Pd6HfSc (#123) by mBEEF -> calculated band gap 0.0 eV
Mg2CdZnSe4 (I-42m), (100) surface, 8.9 Å film by HSE06 hybrid DFT -> calculated band gap 1.2 eV
ScSr2O3Cl (#129), (100) surface, 8.1 Å thick layer by HSE06 hybrid DFT -> calculated band gap 4.5 eV
LaLuO3 (lanthanum lutetium oxide) (#12) by HSE06 hybrid DFT -> calculated band gap 5.4 eV [lab value: LaLuO3 (perovskite, Pnma): optical gap 5.6 eV]
D019 InTi3 by PBEsol+DMFT -> calculated band gap 0.0 eV
Tl2WCl4Br2 (C2/m), (001) surface, 11.4 Å film by HSE06 hybrid DFT (remark: doubtful) -> calculated band gap 0.3 eV
Li2CaBr4 (C2/m) by HSE06 hybrid DFT -> calculated band gap 5.9 eV
Al4PdNi3 (#146) by r2SCAN meta-GGA -> calculated band gap 0.0 eV
Zn2CuRu, slab model of the (110) surface, ~8 Å thick, outermost Cu replaced by Ag by HSE06 hybrid DFT -> calculated band gap 0.0 eV
ZrPtSe2Te2 (Cm) by r2SCAN meta-GGA -> calculated band gap 0.0 eV
FePt2Ni, (100) film, about 9 Å thick, with Co for the outermost Fe by HSE06 hybrid DFT -> calculated band gap 0.0 eV
InHg2AgS4 (#8), (010) surface, 6.2 Å thick layer by HSEsol -> calculated band gap 2.2 eV
Ir2SrSi2 (#139) by r2SCAN+SOC -> calculated band gap 0.0 eV
CdZnSiO4 (P2/m) by HSEsol -> calculated band gap 3.1 eV
AgAlS2 (Pna21), (010) surface, 15.7 Å film by HSE06 hybrid DFT -> calculated band gap 3.2 eV [lab value: bulk AgAlS2 (I-42d): band gap 3.13 eV (single crystal, room-temperature gap)]
RhAuO2 (#194), (10-10) surface, 5.3 Å thick layer by HISS+SOC -> calculated band gap 1.3 eV
CoTeS (#156), ultrathin sheet, 4 layers thick by HSE06 hybrid DFT -> calculated band gap 0.0 eV
CaPtGa2 (Cmcm), (010) surface, 10.1 Å film by r2SCAN meta-GGA -> calculated band gap 0.0 eV
Sn2Rh (#140), (101) surface, 8.5 Å thick layer by HISS -> calculated band gap 0.0 eV [lab value: bulk Sn2Rh (C16, I4/mcm): band gap 0 eV (a metal, no gap)]
Ni2PdPtFe2 (#123), (110) surface, 11.1 Å thick layer by r2SCAN+rVV10 -> calculated band gap 0.0 eV
NiPdCo3 (#160) by r2SCAN meta-GGA -> calculated band gap 0.0 eV
Ga5InZn2Sr2 (#5) by DFT (PBEsol) -> calculated band gap 0.0 eV
InScO3 (R3m), (11-20) surface, 6.8 Å film by r2SCAN meta-GGA -> calculated band gap 2.9 eV
Pb2MgSe3 (#164) by GW (G₀W₀@r2SCAN) -> calculated band gap 0.6 eV